Computed values

r2SCAN gives KZr₂Te₃ [P6̄m2] (remark: the magnetic order is undecided) a total magnetic moment per atom of 0.2 Bohr magnetons per atom.
r2SCAN gives Rh₂CuH₂ [I4/mmm] a formation energy from the elements of 0.0 eV per atom.
r2SCAN predicts that KLiBe2F6 [C2/c] has an electronic dielectric constant of 1.94.
evGW0 from r2SCAN predicts that Hg2SiTe4 [I-4] has a minimum vertical QP gap in eigenvalue-only self-consistent GW with fixed W (evGW0) of 1.45 eV.
r2SCAN predicts that ThIrSi [Pnma] has a D_calc of 12.90 g cm⁻³, an energy above the convex hull of competing phases of 106 meV atom⁻¹, a cohesive energy (E_coh) of 6.91 eV per atom and a total DOS at the Fermi energy of 0.40 per eV per atom.
r2SCAN gives CaMg₄Pb₂Ge [P4/mmm] a formation energy from the elements of -0.3 eV per atom.
r2SCAN+rVV10 gives BaHg₂O₂ [Cmcm] a formation energy from the elements of -1.4 eV per atom.
r2SCAN with independent particles and G0W0's gap, at long wavelengths predicts that Sn₂TeSe [R3m] has an IPA birefringence Δn(0) in the static limit of 0.002 and a static refractive index in the independent-particle approximation of 6.56.
HSE06, on the structure from r2SCAN+rVV10 gives alpha-cristobalite SiO2 [P41212] an ion-clamped dielectric constant from the HSE06 hybrid functional of 2.24. In the lab, SiO2 (P41212) shows an electronic permittivity of 2.202 (along c).
r2SCAN gives CeCoSi2 [Cmcm] a formation energy from the elements of -0.7 eV per atom.
r2SCAN, from the optical spectrum gives ThCr₂B₆ [Immm] a plasma frequency ω_p of the free electrons of 3.45 eV.
HSE06 predicts that Na₂TiO₃ [Imm2] has a theoretical smallest direct band-gap energy E_g,dir of 5.40 eV, a D_calc of 3.29 g cm⁻³ and an energy above the convex hull of competing phases of 48 meV atom⁻¹. In experiments on Na2TiO3 (phase not stated), the density is 3.19 g/cm³.
G0W0@r2SCAN predicts that Ga2Te3 [Cc] has a minimum direct gap from r²SCAN-based G₀W₀ of 1.80 eV and a ΔE_g (direct minus fundamental, G0W0 from r²SCAN) of 0.19 eV.
PBEsol, on the structure from r2SCAN+D4, of the electrons alone gives As2Te2Se [R-3m] a refractive index calculated with the PBEsol functional of 6.094 and a Δn (PBEsol) of 2.190.
r2SCAN+rVV10 predicts that CaGa₂O₂Se₂ [P3̄m1] has a CBM effective mass of 0.23 m_e.
r2SCAN gives LiBa₂ScPb₂ [P4̄m2] a total magnetic moment per atom of 0.0 Bohr magnetons per atom.